Calculations on cubic sodium barium cadmium antimonide (NaBaCdSb) (P-43m) with WC (remark: doubtful: it includes the strain energy of another functional's geometry) yield a relative energy E<sub>rel</sub> (reference: F-43m ordering) of 118.2 meV/atom.
With v2-sregTM, we obtain for monoclinic Fe-Pt-Ni compound Fe<sub>4</sub>PtNi<sub>3</sub> (C2/m) an average DOS within approximately ±0.2 eV of the Fermi level of 0.583 states/eV per atom, a spin polarization around the Fermi energy of -46.58 % and a highest spin magnetic moment among all atomic sites of 2.740 Bohr magnetons.
With PBEsol, we obtain for Sr2RhAl (R3m) a V/N of 32.0 A^3/atom.
Calculations on In2AlN3 (P3m1) (+1% uniaxial strain along [0001]) with r2SCAN yield a computed band gap of 0.64 eV.
Calculations on C12H12Br4CuN2 (P-1) (at 8 GPa) with r2SCAN+D3(BJ) yield an average DOS within approximately ±0.4 eV of the Fermi level of 0.076 states/eV per atom.
With BEEF-vdW, we obtain for cubic Sr-Pt-Pb compound SrPtPb (P2<sub>1</sub>3) a V/N of 31.7 A^3/atom.
Calculations on rhombohedral HgGa<sub>4</sub>P<sub>4</sub>Te (R3m) with HSE06 yield a computed direct band gap of 0.369 eV.
With PBEsol, we obtain for orthorhombic titanium tungsten ruthenium silicide (Ti<sub>2</sub>WRu<sub>3</sub>Si<sub>3</sub>) (Amm2) a computed band gap of 0.00 eV.
With HSE06, we obtain for Mn2Ga5 (P4/mbm) (+3.6% biaxial strain in the (110) plane) an average DOS within approximately ±0.4 eV of the Fermi level of 0.332 states/eV per atom, a spin polarization around the Fermi energy of -9.90 % and a highest spin magnetic moment among all atomic sites of 3.805 Bohr magnetons. As measured, unstrained Mn2Ga5 (P4/mbm) has an ordered moment of 1.777 μB (for Mn, neutron diffraction).
With r2SCAN, we obtain for cubic lutetium scandium antimonide (Lu<sub>3</sub>ScSb<sub>4</sub>) (Pm-3m) (+1.5% uniaxial strain along [111]) (remark: doubtful) an extinction coefficient k at 589 nm of 1.776.
With evGW@r2SCAN, we obtain for orthorhombic Ca<sub>2</sub>CdPBi (Cmc2<sub>1</sub>) (-1.5% uniaxial strain along [100]) a computed band gap of 1.10 eV.
Calculations on monoclinic Pt-Pd-Ni compound Pt<sub>2</sub>Pd<sub>2</sub>Ni<sub>5</sub> (C2/m) with PBEsol yield an average DOS within approximately ±0.2 eV of the Fermi level of 1.597 states/eV per atom, a spin polarization around the Fermi energy of -64.23 % and a highest spin magnetic moment among all atomic sites of 0.770 Bohr magnetons.
Calculations on trigonal ordered Ga<sub>0.75</sub>Al<sub>0.25</sub>Se<sub>0.75</sub>S<sub>0.25</sub> (P3m1) with r2SCAN+D3(BJ) yield a V/N of 23.8 A^3/atom.
Calculations on hexagonal aluminum silver gold oxide (Al<sub>2</sub>AgAuO<sub>4</sub>) (P-6m2) with SevenNet-l3i5 (machine-learned potential) yield an isotropic shear modulus μ (Hill approximation) of 56.46 GPa, a VRH Young's modulus of 151.6 GPa, an elastic stiffness coefficient c<sub>11</sub> of 271.5 GPa, an elastic stiffness coefficient c<sub>12</sub> of 97.58 GPa, an elastic stiffness coefficient c<sub>13</sub> of 80.37 GPa and an elastic stiffness coefficient c<sub>33</sub> of 398.5 GPa.
With r2SCAN, we obtain for orthorhombic Sc-Pt-Au-Cu compound ScPtAuCu (Pmmm) (+2.25% biaxial strain in the (001) plane, other dimensions held) a mean nearest-neighbor separation of 2.837 Å, a shortest Cu–neighbor distance in the first coordination shell of 2.837 Å and a distance from Cu to its farthest first-shell neighbor of 2.895 Å.
Calculations on tetragonal Ag-Cu-Sn compound Ag<sub>2</sub>CuSn (P4/mmm) with OFR2 yield a ΔE<sub>f</sub> of 0.08 eV/atom.
Calculations on trigonal HgMn<sub>3</sub>Se<sub>3</sub>Te (P3m1) (no spin) with r2SCAN+rVV10 yield a V/N of 22.0 A^3/atom.
With HSE06, we obtain for cubic Li<sub>9</sub>NTe<sub>3</sub> (Pm-3m) a V/N of 17.0 A^3/atom.
Calculations on tetragonal Nb-Rh-Co compound NbRh<sub>2</sub>Co (P4/mmm) with SevenNet-0 (machine-learned potential) yield an isotropic shear modulus μ (Hill approximation) of 62.99 GPa, a VRH Young's modulus of 174.4 GPa, an elastic stiffness coefficient c<sub>11</sub> of 297.7 GPa, an elastic stiffness coefficient c<sub>12</sub> of 215.9 GPa, an elastic stiffness coefficient c<sub>13</sub> of 221.6 GPa and an elastic stiffness coefficient c<sub>33</sub> of 374.8 GPa.
With HSE06, we obtain for monoclinic silver zinc indium selenide (AgZn<sub>2</sub>InSe<sub>4</sub>) (Pm) a computed direct band gap of 0.568 eV.
Calculations on tetragonal Ag-Ni compound Ag<sub>8</sub>Ni (I4/mmm) with PBEsol+DMFT yield a largest long-lived d-shell local moment in the paramagnetic state of 0.371 Bohr magnetons, a largest instantaneous d-shell moment m<sub>inst</sub> of 0.979 Bohr magnetons and a quasiparticle mass enhancement 1/Z of 1.576.
Calculations on trigonal RbCrS<sub>2</sub>O<sub>8</sub> (P-3) (+3.6% shear strain between [0001] and [1-100]) with HSE06 yield a computed band gap of 4.94 eV.
With rMS-RPBEl, we obtain for orthorhombic cesium scandium selenide (CsScSe<sub>2</sub>) (Immm) (at 8 GPa) an onset of the high-absorption region (α ≥ 10/μm) of 2.494 eV, a reflectivity at 589 nm of 23.12 %, a n(589 nm) of 2.846, an extinction coefficient k at 589 nm of 0.129, a n(193 nm) of 1.706 and an extinction coefficient k at 193 nm of 1.081.
Calculations on monoclinic Mn-Ni-Co compound MnNi<sub>2</sub>Co<sub>3</sub> (C2/m) with PBEsol yield a mass density of 9.206 g/cm3, a mean nearest-neighbor separation of 2.440 Å, a lattice parameter a of 7.838 Å, a b-axis lattice constant of 3.449 Å, a unit-cell edge length c of 4.931 Å and a β angle of the conventional unit cell of 109.1 deg.
With HSE06+D3(BJ), we obtain for hexagonal YHCl<sub>2</sub> (P6<sub>3</sub>/mmc) (+1% uniaxial strain along [1-100], other dimensions held) a computed direct band gap of 5.306 eV, a m<sub>h</sub>* (harmonic average over directions) of 1.504 mₑ, an E<sub>strain</sub> of 0.701 meV/atom and a uniaxial stress (+ tensile, − compressive) of 1.183 GPa.
Calculations on monoclinic Hg-In-Ga compound Hg<sub>2</sub>InGa<sub>4</sub> (C2/m) with PET-MAD-S 1.6 (machine-learned potential) yield a ΔE<sub>f</sub> of 0.10 eV/atom.
Calculations on monoclinic C<sub>5</sub>H<sub>4</sub>N<sub>2</sub>O<sub>2</sub> (P2<sub>1</sub>/m) (at 1 GPa) with HSE06+D3(BJ) (remark: without LO-TO splitting) yield a maximum zone-center phonon frequency (no LO-TO splitting) of 3288 cm⁻¹.
With r2SCAN, we obtain for orthorhombic BeZn<sub>3</sub>Se<sub>2</sub>Te<sub>2</sub> (Pmm2) a computed direct band gap of 1.889 eV.
Calculations on cubic Rh-Co-Zn-Al compound RhCoZnAl (F-43m) with PBEsol yield a computed band gap of 0.00 eV.
Calculations on trigonal platinum palladium silicide (Pt<sub>2</sub>Pd<sub>3</sub>Si<sub>4</sub>) (P3m1) (on the lattice of Pt2Ni3Si4) with HSE06 (remark: doubtful: it relaxed to a cell whose proportions differ from the given one's by over 8%) yield an average DOS within approximately ±0.2 eV of the Fermi level of 0.296 states/eV per atom.
With r2SCAN, we obtain for cubic Co-Cu compound CoCu (Pm-3m) a total magnetic moment per atom of 0.90 μ_B/atom.
Calculations on orthorhombic iridium aluminum oxide (IrAlO<sub>4</sub>) (Pmmn) with vdW-DF yield an average DOS within approximately ±0.4 eV of the Fermi level of 0.341 states/eV per atom.